First-principles data

MnCoZn4 in Immm; HSE12; cell volume per atom 14.5 A^3/atom
Y3Ga2PbGe in Cm; GGA-PBEsol (remark: without LO-TO splitting); top zone-centre optical mode 256 1/cm
A15 V3Pd in Pm-3n, ε_[111] = +1%, uniaxial; HSE; cell volume per atom 13.5 A^3/atom [experiment: unstrained V3Pd (Pm-3n): volume 14.07 Å³/atom (diffraction)]
VCu8 in I4/mmm, ε_[001] = +3%, uniaxial; GGA-PBEsol (remark: not the ground state); magnetic moment per atom 0.26 μ_B/atom
Zr2TiGe6 in C222; r²SCAN+SOC; cell volume per atom 17.4 A^3/atom
Ba2AsH in P4/nmm; GGA-PBEsol (remark: without LO-TO splitting); top zone-centre optical mode 915 1/cm
Pb2FeH6 in Fm-3m; GGA-PBEsol; absorption index k at 193 nm 2.756; birefringence (n_e − n_o) 0.000
BaSr3O3 in Ima2; SevenNet-l3i5 (machine-learned potential); bulk modulus B 43 GPa
Mg2Cd5O7 in Imm2; GGA-PBEsol (remark: doubtful: the gap is so narrow that the bands may be inverted); effective mass of electrons 0.10 m_0
strontium pyroniobate in Cmc21, -4.5% biaxial strain parallel to (001); GW (G₀W₀@r²SCAN); computed band gap 4.90 eV [experiment: unstrained Sr2Nb2O7 (layered perovskite, Cmc21): band gap 3.9 eV]
Sr2BiSbO4BrCl in Pm, under 8 GPa; HSE06+BSE; binding energy of the lowest zero-momentum exciton 0.622 eV; optical gap (lowest bright exciton) 4.117 eV; refractive index at λ = 589 nm from the Bethe–Salpeter equation 2.231
HfTi2Zn2Al2 in P2/m; HSE12s; near-Fermi-level density of states (DOS, window half-width ≈ 0.4 eV) 0.531 states/eV per atom
bismuth phosphate in Cmcm; r²SCAN; density 5.905 g/cm^3; mean nearest-neighbour distance 1.668 Å; lattice constant a 5.427 Å; b-axis length 8.166 Å; length of lattice vector c 7.715 Å; average P-site bond length (4 nearest neighbors) 1.541 Å [experiment: BiPO4 (P21/m): density 6.323 g/cm³]
Ag4C4N4Te3S in Pm, +1.5% biaxial strain parallel to (001); evGW0@r²SCAN; computed band gap 3.05 eV
ZrTiSi3 in Cmmm; PET-OMat-S (machine-learned potential); ΔE_f -0.35 eV atom⁻¹
Ge2S3H2 in R-3, at 3 GPa; r²SCAN+D3(BJ); computed smallest valence-to-conduction band gap at the same k-point 2.557 eV
Pb2Cd4SSe5 in P3m1; DFT-LDA (remark: doubtful: it includes the strain energy of another functional's geometry); ΔE_f -0.40 eV atom⁻¹
Ti8Co7Ir in I4/mmm, at 12 GPa; r²SCAN; near-Fermi-level density of states (DOS, window half-width ≈ 0.4 eV) 0.645 states/eV per atom; spin polarization near E_F 65.41 %; largest single-site spin moment (m_max) 1.387 μB
C14H16Cu2N8S4 in P-1, under 0.5 GPa; PBEsol+SOC; magnetic moment per atom 0.05 μ_B/atom
Mg3NiO4 in Cmmm; PBEsol+SOC; largest single-site spin moment (m_max) 1.532 μB; maximum magnitude of the site-projected orbital moment 0.135 μB
MgSnN2O8 in C2/m; HSE06+BSE; binding energy of the lowest zero-momentum exciton 0.742 eV; refractive index at λ = 589 nm from the Bethe–Salpeter equation 1.918
ZrTiO4 in I41md, at 3 GPa; rigid-ion Morse (force field); cell volume per atom 11.6 A^3/atom
Pd8Zn2Sb in C2/m; WC; computed band gap 0.00 eV
CoCrRhSe4 in Cm, spins up-up-down; DFT-LDA; largest single-site spin moment (m_max) 2.393 μB; energy relative to the ferromagnetically initialized state 2.212 meV per Cr atom
MoCo7 in P-6m2; PBEsol+SOC; near-Fermi-level density of states (DOS, window half-width ≈ 0.2 eV) 0.973 states/eV per atom; largest single-site spin moment (m_max) 1.626 μB; maximum magnitude of the site-projected orbital moment 0.074 μB
Cd3MgS2Te2 in Pmm2, -1.6% biaxial strain parallel to (100); GGA-PBEsol; effective mass of electrons 0.10 m_0
MgNb2S4 in Imm2, at 4 GPa; GGA-PBEsol; computed smallest valence-to-conduction band gap at the same k-point 0.494 eV
InAl6BN8 in P3m1; GGA-PBEsol; ΔE_f -1.07 eV atom⁻¹
Co3RuNi4Si4 in Cm; r²SCAN; spin polarization near E_F -32.61 %; largest single-site spin moment (m_max) 1.280 μB; energy relative to the Pm ordering 1.700 meV per atom
RhPdNi2Ge2 in P4mm; HSE; near-Fermi-level density of states (DOS, window half-width ≈ 0.2 eV) 0.254 states/eV per atom
MgLa2 in I4/mmm; SevenNet-0 (machine-learned potential) (remark: doubtful: it relaxed to a cell whose proportions differ from the given one's by over 8%); elastic modulus C44 8.64 GPa; Poisson's ratio ν_H in the Hill approximation 0.425; longitudinal wave velocity of the polycrystalline aggregate 2.801 km/s; polycrystalline transverse sound velocity 1.011 km/s; elastic-constant Debye temperature T_D 106.2 K
Pb2CdSnTe4 in Imma, Imma ordering, 62% unlike pairs; GGA-PBEsol; energy relative to the Cmmm ordering -12.21 meV per atom